Computed values

rhombohedral InAlO₃ [No. 155] by HSE06@PBE → calculated energy gap 4.17 eV
monoclinic hafnium titanate (HfTiO₄) [No. 12], uniaxial strain ∥ [010]: -3% by DFT-PBEsol → strain energy per atom 7.482 meV/atom, uniaxial stress (tension positive) -5.418 GPa
BaCuTeF [P4/nmm] by SevenNet-l3i5 (machine-learned potential) → formation energy -1.95 eV per atom
Sb [Pm-3m], at 1.5 GPa by DFT-PBEsol → mean density of states in a window of roughly ±0.2 eV centred on EF 0.486 states/eV per atom, mean Fermi velocity ⟨vF⟩ 15.94 10⁵ m/s
Sr2ZnN2 [I4/mmm] by DFT (LDA) (remark: doubtful) → mean electronic dielectric constant ε∞ 6.420, polarization-averaged long-wavelength refractive index 2.534
cubic CoFe [No. 221], uniaxial strain ∥ [111]: +3% by MACE-MPA-0 (machine-learned potential) → volume 11.9 Å³ per atom [experiment: unstrained CoFe (Pm-3m): volume 11.66 Å³/atom (diffraction)]
KLi2CrO3 [Pnma] by PBE+U → formation energy -1.92 eV per atom
LaGaO3 [Pm-3m] by PBE0 → calculated energy gap 5.37 eV [experiment: LaGaO3 (Pnma): band gap 4.4 eV]
w-boron nitride [No. 186], (0001) biaxial strain, ε∥ = +1.5%, ε⊥ = 0 by HSE06@PBE → calculated direct gap Eg,dir 9.734 eV [experiment: BN (hexagonal (layered), P63/mmc): smallest direct gap 6.42 eV (film, 300 K, photocurrent excitation spectroscopy)]
MoWTe4, sheet by DFT-PBE → electron affinity 3.59 eV
cubic Na₃NbS₄ [No. 217] by HSE06@PBE → calculated energy gap 2.94 eV
Al2GaNP2 [P3m1], at 3 GPa by DFT-PBE → relative change in volume ΔV/V0 -3.057 %
tetragonal HfZrGe₂O₈ [No. 82] by MACE-MPA-0 (machine-learned potential) → formation energy -2.73 eV per atom
ZnO [P63mc] by DFT-PBE → bulk modulus B0 129 GPa [experiment: ZnO (wurtzite, P63mc): bulk modulus 144 GPa (Voigt average from measured single-crystal stiffnesses)]
HfGeO4 [P-4m2] by DFT-PBE (remark: doubtful: the cell is unstable against strain in DFT) → c11 238.9 GPa, c12 259.6 GPa, c13 72.81 GPa, c33 179.0 GPa, c44 -665.0 GPa
LaNbO4 [I41/a], -1% biaxial strain in the (001) plane by PET-OMAD-S (machine-learned potential) → strain energy per atom 1.775 meV/atom, mean in-plane stress (negative in compression) -1.987 GPa
orthorhombic Mg₁₄WGa [No. 38] by DFT-r2SCAN (remark: doubtful: it includes the strain energy of another functional's geometry) → formation energy 0.15 eV per atom
tetragonal TiMoCo₆ [No. 123] by DFT-PBEsol → volumetric mass density 9.326 g/cm3, average nearest-neighbor distance 2.490 angstrom, a-axis length 4.998 angstrom, c-axis lattice parameter 3.545 angstrom, average of the 12 shortest interatomic distances from the Ti site 2.507 angstrom
Co2Ag2AlSb [P3m1] by SevenNet-l3i5 (machine-learned potential) (remark: without LO-TO splitting) → highest phonon wavenumber at q = 0 (without LO–TO splitting) 329 cm^-1
KCdSb [P4/nmm], -3% biaxial strain in the (001) plane by DFT (LDA) (remark: doubtful: the k-mesh, or the interpolation on it, may be too coarse) → lowest q = 0 optical phonon frequency ν_opt (minus sign if imaginary) 27.80 cm^-1
V3Re7 [P3m1] by MACE-MPA-0 (machine-learned potential) → lowest q = 0 optical phonon frequency ν_opt (minus sign if imaginary) -129.4 cm^-1
Hf2VTiO8 [Pmm2] by DFT-PBEsol → net magnetization 0.08 Bohr magnetons per atom
orthorhombic HfVSiGe [No. 25] by SevenNet-l3i5 (machine-learned potential) (remark: doubtful: it relaxed to a cell whose proportions differ from the given one's by over 8%) → formation energy -0.37 eV per atom
fluorite-type ScH2 [Fm-3m] by DFT-r2SCAN → volume 9.1 Å³ per atom [experiment: volume 9.12 Å³/atom (diffraction)]